First-principles data

crystal & space group & system & method & remark & result & observed \\
\hline
orthorhombic SiPCl & Ima2 & - & GW (G0W0 from PBE) & - & computed lowest direct band-gap energy E_dir 2.891 eV & - \\
cubic Cd₃Pd & Pm3̄m & on the lattice of PdAu3 & PBE & - & B0 148 GPa & - \\
trigonal ordered PbSe₀.₅Te₀.₅ & P3m1 & - & PET-OMat-S (machine-learned potential) & - & lowest zone-centre optic mode frequency (negative when imaginary) 29.53 cm-1 & - \\
orthorhombic MoO₃ & Cmcm & at 4 GPa & PBE0 & - & computed Eg 1.78 eV & MoO3 (orthorhombic alpha-MoO3, Pnma) at ambient pressure: band gap = 3.2 eV \\
tetragonal SnTi₂PbO₆ & P4/mmm & at 3 GPa & PBE & - & average volume per atom 12.2 Å³ per atom & - \\
monoclinic ordered In₀.₂₅Ga₀.₇₅N & Pm & - & PBEsol0 & - & computed Eg 2.61 eV & In0.25Ga0.75N (alloy, wurtzite, P63mc): band gap = 2.71 eV (film, spectroscopic ellipsometry) \\
trigonal Cd₃SeTe₂ & P3m1 & - & PET-OMAD-S (machine-learned potential) & - & GH 14.16 GPa; VRH Young's modulus 38.32 GPa; elastic constant C11 66.67 GPa; elastic constant C12 33.69 GPa; elastic constant C13 30.04 GPa; elastic constant C33 70.56 GPa & - \\
monoclinic ordered InP₀.₃₇₅As₀.₆₂₅ & Pm & Pm order with 33% unlike pairs & MACE-MPA-0 (machine-learned potential) & - & E_form -0.24 eV per atom & - \\
tetragonal PbZrBa₂O₆ & I4/m & - & PBEsol & - & CBM effective mass 0.37 m₀ & - \\
In2AlP3 & P-3m1 & P-3m1 order with 17% unlike pairs & LAK & doubtful: it includes the strain energy of another functional's geometry & energy difference ΔE with respect to the P3̄m1 arrangement having 33% dissimilar-atom pairs 6.051 meV per atom & - \\
trigonal Ga₃NPAs & P3m1 & +3.6% biaxial strain in the (11-20) plane, other dimensions held & PET-OMAD-S (machine-learned potential) & - & strain energy Es 27.14 meV per atom; half-trace of the in-plane stress tensor (compression negative) 6.081 GPa & - \\
cubic ordered Ca₃Sn₀.₅Si₀.₅N & Fm3̄m & - & r2SCAN & - & D_calc 3.049 g/cc; average nearest-neighbor distance ⟨dNN⟩ 2.618 Å; cell parameter a 9.671 Å; average of the 12 shortest interatomic distances from the Sn site 3.419 Å & - \\
trigonal ordered Ge₀.₁₂₅Si₀.₈₇₅C & P3m1 & +0.75% shear strain between [1-100] and [0001] & CHGNet 0.3.0 (machine-learned potential) & - & strain energy Es 0.082 meV per atom; tangential stress 0.321 GPa & - \\
AsAl2BN4 & Pm & - & PBE & - & CBM effective mass 0.97 m₀ & - \\
rhombohedral Al₅BN₆ & R3 & +2.4% uniaxial strain along [0001], other dimensions held & PBEsol & - & strain energy Es 6.265 meV per atom; σ (uniaxial, tension positive) 8.875 GPa & - \\
LaFe2Si2 & I4/mmm & - & WC & - & density of states N(E) averaged over approximately EF ± 0.2 eV 0.685 states/eV per atom & - \\
tetragonal TlCsI₂ & P4/mmm & - & MACE-MPA-0 (machine-learned potential) & - & E_form -1.19 eV per atom & - \\
beta-Ge₃N₄ & P6₃/m & - & PBE & - & low-frequency dielectric constant 10.3 & Ge3N4 (amorphous): static permittivity = 8 (film, vapor deposited, average over growth temperatures) \\
In3GaSe4 & I-42m & - & LDA & without LO-TO splitting & highest-frequency Γ mode without LO–TO splitting 255 cm-1 & - \\
thortveitite (Sc₂Si₂O₇) & C2/m & +2% biaxial strain in the (001) plane, other dimensions held & PBEsol & doubtful & hole eff. mass (directional harmonic avg.) 2.977 m₀ & - \\
cubic ordered Mg₀.₇₅Zn₀.₂₅O & Pm3̄m & +1.2% shear strain between [001] and [110] & PBE & without LO-TO splitting & highest-frequency Γ mode without LO–TO splitting 506 cm-1 & - \\
cubic SnKCsCl₆ & F4̄3m & -0.8% uniaxial strain along [001] & WC & - & computed Eg 2.48 eV & - \\
monoclinic CoPt₂MnB₂ & Cm & +3.6% biaxial strain in the (001) plane, other dimensions held & PBEsol & - & magnetic moment 0.72 μB/atom & - \\
tetragonal Hg₄Fe₉Sm & I4/mcm & - & PBE & - & cell parameter a 8.647 Å; length of lattice vector c 12.25 Å & - \\